Calculated properties

| Crystal | Space group | System | observed | Functional | Remark | Result |
|---|---|---|---|---|---|---|
| Cs2BaCd2Se4 | C2/m | Cl substituting for Se (3-fold site), 1 in 12 | - | evGW0@r²SCAN | doubtful | calculated widest gap near the Fermi level 1.152 eV |
| TiS3 | P21/m | - | band gap = 0.9 eV (77 K, photocurrent spectroscopy) | HSE06+D3(BJ) | - | calculated widest gap near the Fermi level 1.101 eV; calculated gap between filled and empty levels 1.101 eV |
| ordered Mg0.75Zn0.25O | P-43m | - | - | LDA | - | calculated widest gap near the Fermi level 2.722 eV; calculated gap between filled and empty levels 2.722 eV |
| BaY2O4 | Fd-3m | substitutional Rb impurity at the Ba site (Rb_{Ba}), substituted fraction x = 1/8 | - | PBEsol | - | calculated widest gap near the Fermi level 3.378 eV; calculated gap between filled and empty levels 0.000 eV |
| ordered CdSe0.5Te0.5 | P3m1 | - | - | PBE0 | - | calculated widest gap near the Fermi level 1.682 eV; calculated gap between filled and empty levels 1.682 eV |
| cotunnite-type MnF2 | Pnma | neutral F vacancy (3-fold site), 24-atom cell | undoped MnF2 (rutile, P42/mnm): band gap = 9.0 eV | HSE06 | not the ground state | calculated widest gap near the Fermi level 2.800 eV; calculated gap between filled and empty levels 0.788 eV; net spin moment of the cell 39 μB; largest spin moment on one atom 4.664 μB |
| orthorhombic Ta3N5 | - | substitutional Zr impurity at the Ta site (Zr_{Ta}) (site 2 of 2), substituted fraction x = 1/18 | - | HSE06 | doubtful: the k-mesh, or the interpolation on it, may be too coarse | calculated widest gap near the Fermi level 2.279 eV |
| Ag2Ga2Se3Po | C2 | neutral vacancy on the Se sublattice (V_{Se}) (site 1 of 2), 32-site supercell | - | B1WC | - | calculated widest gap near the Fermi level 1.161 eV; calculated gap between filled and empty levels 1.161 eV |
| FrKCl2 | R-3m | substitutional Na impurity at the K site (Na_{K}), substituted fraction x = 1/7 | - | HSE06 | - | calculated widest gap near the Fermi level 5.683 eV; calculated gap between filled and empty levels 5.683 eV |
| MgCd2Zn4O7 | Cm | neutral Zn-on-Cd antisite defect (Zn_{Cd}) (site 1 of 2), 42-site supercell | - | HSE06 | - | calculated widest gap near the Fermi level 2.284 eV; calculated gap between filled and empty levels 2.284 eV |
| MoBiF6 | R-3 | - | - | HSE06 | doubtful: it relaxed to a cell whose proportions differ from the given one's by over 8% | calculated widest gap near the Fermi level 3.611 eV; calculated gap between filled and empty levels 3.611 eV; largest spin moment on one atom 2.016 μB |
| delafossite CuGaO2 | R-3m | V substituting for Ga, 25% V | undoped CuGaO2 (R-3m): band gap = 2.55 eV (powder, optical absorption) | HSE06 | - | calculated widest gap near the Fermi level 2.327 eV; calculated gap between filled and empty levels 2.327 eV; net spin moment of the cell 2 μB; largest spin moment on one atom 1.865 μB |
| WSnS4 | P-3m1 | substitutional Cl impurity at the S site (Cl_{S}) (site 3 of 4), substituted fraction x = 1/24 | - | HSE06+D3(BJ) | - | calculated widest gap near the Fermi level 0.387 eV; calculated gap between filled and empty levels 0.000 eV |
| BaOsTeO6 | P312 | - | - | HSE06 | doubtful | calculated widest gap near the Fermi level 1.461 eV |
| delafossite CuInO2 | R-3m | substitutional S impurity at the O site (S_{O}), with 12.5% sulfur | - | r2SCAN | - | calculated widest gap near the Fermi level 0.723 eV; calculated gap between filled and empty levels 0.723 eV |
| Ag2CdSnSSe3 | Cm | - | - | PBEsol | doubtful | calculated widest gap near the Fermi level 0.224 eV |
| LiLa2AuO2Te2 | P-4m2 | neutral La-on-Au antisite, 32-atom cell | - | DD-r²SCANH | doubtful | calculated widest gap near the Fermi level 1.040 eV |
| Na3WO4Cl | P4/nmm | substitutional S impurity at the O site (S_{O}), substituted fraction x = 1/16 | - | PBEsol | doubtful: the cell isn't fully relaxed | calculated widest gap near the Fermi level 3.709 eV; calculated gap between filled and empty levels 3.709 eV |
| cubic CeO2 | - | neutral native Ce interstitial (Ce_{i}), 24-site supercell | undoped CeO2 (fluorite, Fm-3m): band gap = 3.2 eV (single crystal, UV-visible absorption) | PBE0 | - | calculated widest gap near the Fermi level 2.297 eV; calculated gap between filled and empty levels 0.514 eV; net spin moment of the cell 4 μB; largest spin moment on one atom 1.003 μB |
| Cd2Hg2ZnTe5 | I-4m2 | As substituting for Te (next to 4 Hg), 20% As | - | HSE06 | - | calculated widest gap near the Fermi level 0.496 eV; calculated gap between filled and empty levels 0.000 eV |
| Mg2Zn2S3Se | R3m | substitutional Cd impurity at the Zn site (Cd_{Zn}) (next to 4 S), substituted fraction x = 1/8 | - | r²SCAN+D4 | - | calculated widest gap near the Fermi level 2.536 eV; calculated gap between filled and empty levels 2.536 eV |
| Ag2HPS4 | P1 | substitutional As impurity at the P site (As_{P}), substituted fraction x = 1/4 | - | r²SCAN+D3(BJ)-ATM | - | calculated widest gap near the Fermi level 1.708 eV; calculated gap between filled and empty levels 1.708 eV |
| Zn3Mo2O9 | P21/m | substitutional Hf impurity at the Mo site (Hf_{Mo}) (site 2 of 2), substituted fraction x = 1/4 | - | HSE06 | doubtful: the moment doesn't fit the electron count, so bands are partly filled on this k-mesh | calculated widest gap near the Fermi level 2.990 eV; calculated gap between filled and empty levels 0.000 eV; net spin moment of the cell 1 μB; largest spin moment on one atom 0.509 μB |
| Ba3NiO4 | R-3c | substitutional Sn impurity at the Ni site (Sn_{Ni}), substituted fraction x = 1/4 | - | optB88-vdW | doubtful | calculated widest gap near the Fermi level 1.047 eV |
| SnNb2O6 | C2/c | - | optical gap = 2.33 eV (roughly, with about 2.45 eV in most powders from a flux, at an unstated temperature, by diffuse reflectance) | HSE06 | - | calculated widest gap near the Fermi level 2.656 eV; calculated gap between filled and empty levels 2.656 eV |
| BaGe7P12 | R-3 | substitutional Al impurity at the Ge site (Al_{Ge}) (6-fold site), substituted fraction x = 1/14 | undoped BaGe7P12 (R-3): band gap = 1.6 eV (powder, diffuse reflectance) | PBEsol | - | calculated widest gap near the Fermi level 1.045 eV; calculated gap between filled and empty levels 0.000 eV |
| GeI2 | R-3m | substitutional Te impurity at the I site (Te_{I}) (site 2 of 3), with 4.17% tellurium | undoped GeI2 (P-3m1): band gap = 2.59 eV (optical measurement) | HSE06 | - | calculated widest gap near the Fermi level 1.948 eV; calculated gap between filled and empty levels 0.095 eV; largest spin moment on one atom 0.276 μB |
| Mn2RuC6N6 | P-31m | neutral Mn vacancy, 30-atom cell | - | evGW0@r²SCAN | doubtful | calculated widest gap near the Fermi level 3.025 eV |
| Rb2MnCl6 | Fm-3m | substitutional O impurity at the Cl site (O_{Cl}), substituted fraction x = 1/24 | - | PBEsol | - | calculated widest gap near the Fermi level 0.709 eV; calculated gap between filled and empty levels 0.000 eV |
| Zn4P6N12Se | I-43m | neutral vacancy on the N sublattice (V_{N}), 46-site supercell | - | HSE06 | - | calculated widest gap near the Fermi level 1.623 eV; calculated gap between filled and empty levels 1.623 eV; net spin moment of the cell 1 μB; largest spin moment on one atom 0.126 μB |
| CsMgAgSe2 | C2/m | neutral vacancy on the Ag sublattice (V_{Ag}), 30-site supercell | - | PBEsol | - | calculated widest gap near the Fermi level 1.302 eV; calculated gap between filled and empty levels 0.451 eV |
| HgCN2 | P21/c | substitutional Zn impurity at the Hg site (Zn_{Hg}), substituted fraction x = 1/8 | - | HSE06 | - | calculated widest gap near the Fermi level 3.212 eV; calculated gap between filled and empty levels 3.212 eV |